{"compound": "Y2C", "space_group": "P-3m1, No. 164", "system": "(11-20) surface plane, thickness t = 7.1 Å", "method": "GGA-PBEsol", "vacuum work function [eV]": 2.8, "experimental value": "Y2C (R-3m): work function 2.9 eV (polycrystal, photoelectron spectroscopy)"}
{"compound": "HfTa4Ir5", "space_group": "P4/mmm, No. 123", "system": "(110) surface plane, thickness t = 8.1 Å", "method": "HSEsol", "vacuum work function [eV]": 4.6}
{"compound": "Ni2CuIn2", "space_group": "P-3m1, No. 164", "system": "(10-10) surface plane, thickness t = 7.1 Å", "method": "r²SCAN", "vacuum work function [eV]": 4.4}
{"compound": "Ti2Ir3Sn2", "space_group": "R3m, No. 160", "system": "(11-20) surface plane, thickness t = 6.6 Å", "method": "BEEF-vdW", "vacuum work function [eV]": 4.5}